When fcc cobalt metal is calculated with DFT (PBE), the bulk modulus K is 215 GPa. In the lab, it shows a bulk modulus of 182 GPa (300 K).
We ran PET-MAD-S 1.6 (machine-learned potential) on In8N5Sb3 [Pm] and found that its bulk modulus K is 55 GPa.
When rhombohedral YGaN2 [No. 166] is calculated with DFT (PBEsol), the bulk modulus K is 187 GPa.
When tetragonal CsRbSCl6 [No. 129] is calculated with PET-MAD-S 1.6 (machine-learned potential), the bulk modulus K is 13 GPa.
We ran PET-OMat-S+D3(BJ) (machine-learned potential) on rhombohedral Mg2PBr [No. 160] and found that its bulk modulus K is 32 GPa.
When CdZnS2 [P3m1] (on the lattice of CdZnSe2) is calculated with DFT (LDA), the bulk modulus K is 37 GPa.
When Mg3ZnO4 [P4/mmm] is calculated with r2SCAN+rVV10, the bulk modulus K is 176 GPa.
We ran DFT (LDA) on copper and found that its bulk modulus K is 180 GPa. Experimentally, it has a bulk modulus of 133 GPa (298 K).
We ran PET-OMAD-S (machine-learned potential) on rhombohedral germanium(II) sulfide [No. 160] and found that its bulk modulus K is 51 GPa. In the lab, GeS (alpha-SnS type, Pnma) shows a bulk modulus of 40.7 GPa.
We ran DFT (PBE) on tetragonal Ga2AlP3 [No. 119] and found that its bulk modulus K is 78 GPa.
We ran PET-MAD-S 1.6 (machine-learned potential) on tetragonal ordered Sc0.5In0.5N [No. 123] and found that its bulk modulus K is 195 GPa.
When trigonal CaMg2Bi2 [No. 164] is calculated with DFT (r2SCAN), the bulk modulus K is 38 GPa. As measured, it has a bulk modulus of 36 GPa (resonant ultrasound spectroscopy).
When cubic CsPbBr3 [Pm-3m] is calculated with r2SCAN+D3(BJ), the bulk modulus K is 22 GPa. When CsPbBr3 (Pnma) is measured, the bulk modulus is 15.5 GPa.
When rhombohedral MoCoAl10 [No. 148] is calculated with EAM (force field) (remark: doubtful: it relaxed to a cell whose proportions differ from the given one's by over 8%), the bulk modulus K is 77 GPa.
When monoclinic YScTa2O8 [No. 3] is calculated with MACE-MPA-0 (machine-learned potential), the bulk modulus K is 145 GPa.
When HfZrN2 [C2] is calculated with SevenNet-0 (machine-learned potential), the bulk modulus K is 269 GPa.